First-principles data

Pt$_{2}$AuAl [P4/mmm, No. 123] by PBEsol → B$_{0}$ 212 GPa
TaTi$_{2}$C [Cmmm, No. 65] by PBEsol → B$_{0}$ 157 GPa
Na$_{2}$CeN$_{2}$ [P$\bar{3}$m1, No. 164] by PET-OMat-S (machine-learned potential) → B$_{0}$ 51 GPa
In$_{5}$Ga$_{2}$ScN$_{8}$ [P3m1, No. 156] by MACE-MPA-0 (machine-learned potential) → B$_{0}$ 120 GPa
In$_{6}$N$_{5}$As [P31m, No. 157] by PBEsol → B$_{0}$ 115 GPa
ZrNbPt$_{12}$Sb$_{2}$ [I4/mmm, No. 139] by PET-OMat-S (machine-learned potential) → B$_{0}$ 185 GPa
NaNbS$_{2}$ [P$\bar{6}$m2, No. 187] by r2SCAN → B$_{0}$ 83 GPa
carbon diselenide [P4$_{2}$/mnm, No. 136], started as P42/mnm by rVV10 → B$_{0}$ 8 GPa
In$_{2}$Ga$_{2}$PAs$_{3}$ [F$\bar{4}$3m, No. 216] by PBEsol → B$_{0}$ 63 GPa
W$_{5}$Mo$_{3}$ [P4/mmm, No. 123] by r2SCAN → B$_{0}$ 303 GPa
Ti$_{3}$Ru$_{2}$Al [P4/mmm, No. 123] by r2SCAN → B$_{0}$ 181 GPa
MgAgZn2Te4 [Ama2] by r2SCAN → B$_{0}$ 45 GPa
Ni$_{5}$PtCu$_{10}$ [Cmmm, No. 65] by EAM (force field) → B$_{0}$ 150 GPa
La$_{2}$Pt$_{8}$NiPd [P6/mmm, No. 191] by MACE-MPA-0 (machine-learned potential) → B$_{0}$ 173 GPa
Fe$_{6}$IrAl [R$\bar{3}$m, No. 166] by r2SCAN → B$_{0}$ 176 GPa
Cd4Zn2S3Te3 [P3m1] by PBEsol → B$_{0}$ 53 GPa
Ge$_{2}$Si$_{7}$C [Imm2, No. 44] by PBEsol → B$_{0}$ 99 GPa
3R-calcium digermanide [R$\bar{3}$m, No. 166] by r2SCAN → B$_{0}$ 57 GPa
V$_{4}$CrMo [Cmmm, No. 65] by PBEsol → B$_{0}$ 223 GPa
In$_{2}$B$_{4}$P$_{3}$Sb$_{3}$ [P3m1, No. 156] by PET-OMAD-S (machine-learned potential) → B$_{0}$ 72 GPa
Pb$_{3}$ZnSSe$_{3}$ [Cm, No. 8], on the lattice of Pb3CdSSe3 by MACE-MPA-0 (machine-learned potential) → B$_{0}$ 23 GPa
SnGe$_{4}$S$_{2}$Te$_{3}$ [Cm, No. 8] by SevenNet-l3i5 (machine-learned potential) → B$_{0}$ 29 GPa
CeAs5 [P21/m] by PET-OMat-S (machine-learned potential) → B$_{0}$ 45 GPa
V$_{2}$Cu [Fmmm, No. 69] by MACE-MPA-0 (machine-learned potential) → B$_{0}$ 148 GPa
Ti$_{4}$CoAu [P4/mmm, No. 123] by MACE-MPA-0 (machine-learned potential) → B$_{0}$ 151 GPa
cubic antiperovskite Sr$_{3}$SnO by r2SCAN → B$_{0}$ 49 GPa
C$_{16}$H$_{4}$F$_{6}$P$_{2}$Se$_{2}$ [P$\bar{1}$, No. 2] by HSE06+D3(BJ) → B$_{0}$ 12 GPa
La3Ni2Ge2 [Immm] by PBEsol → B$_{0}$ 72 GPa
Li$_{3}$AsS$_{3}$Te [R3m, No. 160] by PBEsol → B$_{0}$ 9 GPa
dichromium nitride [Pbcn, No. 60] by PBEsol → B$_{0}$ 311 GPa [experiment: Cr2N (P-31m): bulk modulus = 275 GPa (powder, synchrotron X-ray diffraction in a diamond anvil cell)]
GaAl$_{4}$P$_{5}$ [I$\bar{4}$m2, No. 119], on the lattice of GaAl4As5 by PBEsol → B$_{0}$ 51 GPa
yttrium tantalate [Cmc2$_{1}$, No. 36] by SevenNet-l3i5 (machine-learned potential) → B$_{0}$ 105 GPa